Simulation summary

compound; space group; case; measured; method; ionisation energy [eV]
La2Zn2O5; Pnma; (010) surface, ending in O over La, from the bulk band edges; -; HSE06; 3.89
Al4SnO7(1 1 0) surface; Pmn2_1, #31; top layer O, then Sn, from the bulk band edges; -; HSE06; 6.93
Rh2O3(II)-type Fe2O3(0 0 1) surface; -; top layer a half layer of O, then O and Fe, from the bulk band edges; Fe2O3 (hematite (alpha, corundum type), R-3c): ionisation energy = 6.6 eV (film, photoelectron spectroscopy); HSE06; 7.65
BiIrS; P213; (100) surface, ending in BiS over Ir, from the bulk band edges; -; HSE06; 5.22